Calculated properties

FrLuS₂ (P6₃/mmc) by PBEsol → formation enthalpy -1.8 eV per atom
BaScTe₂F (P4/mmm) by r²SCAN → cell volume per atom 28 A^3/atom
GaS (R3̄m), -0.5% uniaxial strain along [0001] by evGW@r2SCAN → calculated bandgap 2.8 eV; vs experiment: GaS (3-layer polytype, R-3m): band gap 2.55 eV (film, room-temperature photoluminescence)
Mg2TeSe (P4/mmm), 1 + 1 superlattice by PET-OMAD-S+D3(BJ) (machine-learned potential) → incompressibility 61 GPa
V₄C₃ (Cmmm) by PBEsol (remark: without LO-TO splitting) → top zone-centre optical mode 769 1/cm
ordered ZnSn₀.₅Si₀.₅Sb₀.₅As₁.₅ (P1) by BEEF-vdW → cell volume per atom 26 A^3/atom
BeZn₃Te₄ (P3m1) by PET-OMAD-S+D3(BJ) (machine-learned potential) → cell volume per atom 26 A^3/atom
AgMnO₂ (C2/m), +1% biaxial strain in the (100) plane by HSE06 (remark: not the ground state) → min. optical phonon freq. at Γ (imag. as negative) 84.23 1/cm
BaCdB₂O₅ (C2) by SevenNet-0 (machine-learned potential) → formation enthalpy -2.4 eV per atom
TiTaNb₂N₄ (P4mm) by OFR2 → calculated bandgap 0.0 eV
Ca2RuIrGaSi (Pmm2), +4.5% shear strain between [010] and [100] by r²SCAN → density of states within about 0.2 eV of the Fermi energy 0.272 states/eV per atom, total energy per atom referenced to zero strain 9.983 meV atom⁻¹, shear stress 3.451 GPa
ordered Zr₀.₂₅Ti₀.₇₅B (Pmm2) by PET-OMat-S (machine-learned potential) (remark: without LO-TO splitting) → top zone-centre optical mode 785 1/cm
TiHf₂Ga (P4/mmm), on the lattice of TiNb2Ga by r2SCAN+SOC (remark: doubtful) → average vF 2.312 10⁵ m/s
MoSbBi (I4/mmm), +1% biaxial strain in the (001) plane by HSE06+D3(BJ) → density of states within about 0.2 eV of the Fermi energy 0.457 states/eV per atom
LiAlS₂ (P3̄m1) by PBEsol → electron band mass 0.42 m_0
Sr2NiAu3Zn4 (Amm2) by r2SCAN+rVV10 → density of states within about 0.4 eV of the Fermi energy 0.452 states/eV per atom, mixing enthalpy with respect to I4/mmm SrAu₂Zn₂ and I4/mmm SrNi₂Zn₂ -11.49 meV atom⁻¹